First-principles data

cubic SrTiO₃, -4.5% uniaxial strain along [111], other dimensions held by MACE-MPA-0 (machine-learned potential) → energy relative to the unstrained cell 26.25 meV/atom, uniaxial stress, positive in tension -15.67 GPa
ordered NbS₁.₅Se₀.₅ (Pm) by PBE (remark: doubtful: it includes the strain energy of another functional's geometry) → formation energy -1.00 eV per atom
ZrCo₆Ge₃Si₃ (P-6m2) by LDA → density of states within about 0.4 eV of the Fermi level 0.699 states/eV per atom
La2AgCuSi2 (P-6m2), +1.6% uniaxial strain along [0001] by PBEsol → mean transverse strain -0.385 %
ZrSiO4 (I41/amd), +1.5% biaxial strain in the (001) plane by PET-OMat-S (machine-learned potential) → energy relative to the unstrained cell 5.023 meV/atom, mean in-plane stress, positive in tension 4.621 GPa
AuAgSn₂ (P3m1) by PET-OMat-S (machine-learned potential) (remark: without LO-TO splitting) → highest zone-center phonon 165 cm⁻¹
HgZnSbI (P3m1), on the lattice of HgZnAsI by PBE+D3(BJ) → density of states within about 0.2 eV of the Fermi level 0.119 states/eV per atom
TlGaP2 (R3m) by PBEsol → formation energy -0.04 eV per atom
Pb₃Si (R3m) by PBE → formation energy 0.39 eV per atom
NiSb2 (Pnnm) by PET-OMat-S (machine-learned potential) → formation energy -0.19 eV per atom; vs lab value: formation enthalpy = -74.1 kJ/mol (ε)
B₄PN₃ (P-43m) by PBE0 → calculated band gap 3.61 eV
ordered PbS₀.₅Se₀.₅ (P2/m), -1% biaxial strain in the (010) plane by PBEsol (remark: doubtful: the gap is so narrow that the bands may be crossed or inverted) → calculated band gap 0.02 eV; vs lab value: unstrained PbS0.5Se0.5 (alloy, Fm-3m): band gap = 0.33 eV (300 K)
trigonal Te, -1% biaxial strain in the (0001) plane by PET-MAD-S 1.6 (machine-learned potential) → lowest optical phonon at the zone centre (negative if imaginary) 84.72 cm⁻¹
In₅AlN₆ (Cm), +2.25% uniaxial strain along [100] by PET-OMAD-S (machine-learned potential) → energy relative to the unstrained cell 3.624 meV/atom, uniaxial stress, positive in tension 3.552 GPa
AlGaNAs (P3m1) by PET-OMat-S (machine-learned potential) → formation energy -0.30 eV per atom
ordered In₀.₅Al₁.₅O₃ (Cm) by PBEsol → volume 10.6 Å³ per atom
Na₂Cl₃ (R-3c) by PBEsol → formation energy -1.41 eV per atom
zinc blende GaP (F-43m), +3% shear strain between [110] and [001] by PBEsol+D3(BJ) → calculated smallest direct gap 1.704 eV; vs lab value: unstrained GaP (F-43m): smallest direct gap = 2.9 eV (0 K)
Cs₂TlAsBr₆ (Fm-3m) by PET-OMAD-S (machine-learned potential) → volume 36.5 Å³ per atom
CuZr (Cm), -0.5% biaxial strain in the (001) plane by PET-OMAD-S (machine-learned potential) → volume 16.8 Å³ per atom
NiSi₂ (Fm-3m), -1.5% biaxial strain in the (111) plane by r2SCAN → volume 12.7 Å³ per atom; vs lab value: unstrained NiSi2 (Fm-3m): volume = 13.17 Å³/atom (diffraction)
ordered Cd₀.₅Zn₀.₅F₂ (Cmmm), -3% uniaxial strain along [100], other dimensions held by AM05 → calculated smallest direct gap 3.270 eV
HfZr₃S₄O₄ (Cmmm) by LDA → volume 16.4 Å³ per atom
ordered In₀.₅Ga₀.₅As (P3m1) by PBE → formation energy -0.25 eV per atom